First-principles data

Crystal	Symmetry	System	Functional	Remark	Volume [Å³/atom]	observed
Cd$_{2}$ZnSe$_{2}$Te	I$\bar{4}$m2, tetragonal	-	SevenNet-0 (machine-learned potential)	-	29.6	-
Pb$_{2}$Cd$_{3}$S$_{4}$Se	R3m, rhombohedral	-	DFT-r2SCAN	-	29.7	-
SnSSe	P6$_{3}$mc, hexagonal	-	rev-vdW-DF2	-	24.8	-
zirconium orthogermanate (ZrGeO$_{4}$)	I$\bar{4}$m2, tetragonal	-	rigid-ion Morse (force field)	doubtful: it relaxed to a cell whose proportions differ from the given one's by over 8%	12.3	ZrGeO4 (I41/a): volume = 10.41 Å³/atom (diffraction)
ordered InP$_{0.5}$As$_{0.5}$	P$\bar{4}$m2, tetragonal	-	PET-OMAD-S+D3(BJ) (machine-learned potential)	-	26.0	-
TiMoS$_{4}$	P$\bar{6}$m2, hexagonal	-1% biaxial strain in the (0001) plane	rev-vdW-DF2	-	18.0	-
TiMnAg$_{6}$	P4/mmm, tetragonal	-	DFT-PBEsol	-	16.6	-
Al$_{3}$Ga$_{3}$Sb$_{4}$As$_{2}$	P3m1, trigonal	-	DFT-PBEsol	-	26.8	-
ScNbN$_{2}$	P$\bar{6}$m2, hexagonal	-	DFT-r2SCAN	-	11.0	-
CdZn$_{4}$S$_{3}$Se$_{2}$	I$\bar{4}$m2, tetragonal	-	Stillinger-Weber (force field)	-	21.9	-
Zr4AlSiC2	P-6m2	-	r²SCAN-L	-	16.8	-
PbMgSe$_{2}$	Pmmn, orthorhombic	-	DFT (LDA)	-	27.0	-